Simulation summary

scandium indium nitride (ScInN₂) (R3̄m, rhombohedral), (112̄0)-oriented surface, 14.8 Å slab / PET-OMAD-S (machine-learned potential) / γ_surf: 2.14 J/m2
Cd₃SSe₂ (Cm, monoclinic), neutral vacancy on the Cd sublattice (site 1 of 6), simulation box of 36 atoms / HSE06 hybrid DFT / calculated widest band gap in the vicinity of the Fermi level: 1.347 eV / largest local spin magnetic moment μ_spin: 0.269 μ_B
alpha-NaS / GGA-PBEsol / formation energy per atom: -0.85 eV atom⁻¹ [observed: formation enthalpy = -397 kJ/mol for Na2S2 (298 K)]
NiAg₂Cu₂Al₅ intermetallic (Cm, monoclinic), (010)-oriented surface, 4.1 Å slab / GGA-PBE (remark: doubtful: it includes the strain energy of another functional's geometry) / γ_surf: 1.10 J/m2
manganese nickel titanium oxide (Mn₃NiTi₂O₈) (R3̄m, rhombohedral) / rigid-ion Morse (force field) (remark: not the ground state) / GH: 67.79 GPa / E_VRH: 175.3 GPa / maximum zone-centre vibrational frequency of the computational cell: 803.1 cm^-1 / ΔH_mix relative to Ni₂TiO₄ (Fd3̄m) and Mn₂TiO₄ (Fd3̄m): 9.14 meV per atom / Poisson's ratio (Voigt–Reuss–Hill average): 0.293 / polycrystalline P-wave velocity: 7.068 km s⁻¹
Sb2Te3 (Immm), (010) surface, 12.5 Å film / GGA-PBEsol / mean nearest-neighbor separation: 2.946 angstrom / distance between the top and bottom atomic planes of the slab: 9.684 angstrom / minimum interatomic distance: 2.910 angstrom
Al3GaP2N2 (Cmc21) / GGA-PBE / atomic volume: 15.3 A^3/atom
AlGeInO₆Sn (R3, rhombohedral) / SevenNet-0 (machine-learned potential) / atomic volume: 12.0 A^3/atom
SnGe (Fmmm), neutral Sn vacancy, under +3% of biaxial strain in the (001) plane, 36-atom cell / GGA-PBE / near-Fermi-level density of states (DOS, window half-width ≈ 0.4 eV): 0.485 states/eV per atom
L10 FePt (P4/mmm) / GGA-PBE / near-Fermi-level density of states (DOS, window half-width ≈ 0.2 eV): 0.628 states/eV per atom / average vF: 5.261 10⁵ m/s / spin polarisation of the electronic states near the Fermi level: -36.49 % / largest local spin magnetic moment μ_spin: 2.855 μ_B [observed: ordered moment = 2.8 μB (for Fe, by neutron diffraction, on a bulk sample)]
Pt₂SSe₃ (Pm, monoclinic), two-dimensional structure, layer count 2 / r2SCAN+D3(BJ) / cleaving energy: 0.46 J/m2
B1 NSc, (001)-oriented surface, 11.3 Å slab / GGA-PBE / IP: 3.55 eV
indium scandium telluride (InScTe₃) (Cm, monoclinic), two-dimensional structure, layer count 3 / DFT-LDA (remark: doubtful) / workfunction: 4.89 eV
Pd₂Se₃Te (P2₁, monoclinic), two-dimensional structure, layer count 2 / HSEsol / calculated lowest direct band-gap energy E_dir: 1.502 eV
ScNbSi4 (Amm2) / GGA-PBE / formation energy per atom: -0.50 eV atom⁻¹
Pt₂S₇SeZr₂, two-dimensional structure / GGA-PBEsol (remark: doubtful) / IP: 6.23 eV
LiRuIn2 (Fm-3m), (110) surface, 6.8 Å film / r2SCAN meta-GGA / near-Fermi-level density of states (DOS, window half-width ≈ 0.2 eV): 0.532 states/eV per atom
AlBiLaO₆Sc (I4̄, tetragonal) / SCAN (remark: doubtful: it includes the strain energy of another functional's geometry) / ΔH_mix relative to La₂ScAlO₆ (I4/m) and Bi₂ScAlO₆ (I4/m): -2.394 meV per atom
lanthanum aluminum hydride (LaAlH₆) (R3̄m, rhombohedral), (112̄0)-oriented surface, 16.1 Å slab / GGA-PBEsol / IP: 5.32 eV
In2H2ClF3 (Fmmm) / PET-MAD-S 1.6 (machine-learned potential) / bulk modulus B: 66 GPa
IPW (P6₃mc, hexagonal), two-dimensional structure, 1-layer / DFT-LDA / near-Fermi-level density of states (DOS, window half-width ≈ 0.2 eV): 0.566 states/eV per atom
GeN₈Si₄Zr (C2/m, monoclinic) / GFN1-xTB (tight binding) / hole effective mass (harmonic mean over directions): 1.024 m_0 / GH: 138.1 GPa / E_VRH: 342.0 GPa / maximum zone-centre vibrational frequency of the computational cell: 768.2 cm^-1
BGeLiO₄ (I4̄, tetragonal), (100)-oriented surface, 4.6 Å slab / GGA-PBE / γ_surf: 0.63 J/m2
cubic O₃SnSr (Pm3̄m, cubic) / r2SCAN meta-GGA / calculated band-gap energy: 1.72 eV [observed: O3SnSr (Pnma): optical gap = 4.1 eV (roughly, an indirect gap, at an unstated temperature)]
SSeW (Pm, monoclinic), neutral vacancy on the W sublattice (site 2 of 4), simulation box of 24 atoms / PBE+D3(BJ) / mean outward relaxation of the nearest neighbours around the defect: -0.010 angstrom / largest displacement magnitude among host-lattice atoms: 0.477 angstrom
As₃Ga₅P₂ (I4̄m2, tetragonal), neutral vacancy on the As sublattice (site 1 of 2), relative to the pure elements, supercell of 30 atoms / vdW-DF2 (remark: doubtful: it includes the strain energy of another functional's geometry) / defect formation energy: 2.20 eV
C₃Hf₂N₃Zr₄ (C2/m, monoclinic), (100)-oriented surface, 14.7 Å slab / GGA-PBE / near-Fermi-level density of states (DOS, window half-width ≈ 0.2 eV): 0.302 states/eV per atom
Be₁₂Ti intermetallic (C2/m, monoclinic) / r2SCAN+rVV10 / near-Fermi-level density of states (DOS, window half-width ≈ 0.4 eV): 0.197 states/eV per atom
3C-CSi, neutral antisite C on the Si sublattice, 54-atom simulation cell, C-rich chemical potentials / DFT-LDA (remark: doubtful: it includes the strain energy of another functional's geometry) / defect formation energy: 3.34 eV
nickel palladium germanide (NiPdGe₂) (Pmn2₁, orthorhombic) / optB86b-vdW / near-Fermi-level density of states (DOS, window half-width ≈ 0.2 eV): 0.289 states/eV per atom
tantalum phosphide (TaP) (P6̄m2, hexagonal), substitutional Pb on the Ta site, 1 of 18 replaced / PET-OMAD-S (machine-learned potential) / ΔE_sub: 5.05 eV
Au3Li (Pm-3m) / r2SCAN meta-GGA / a-axis length: 4.024 angstrom [observed: a = 3.973 Å (diffraction)]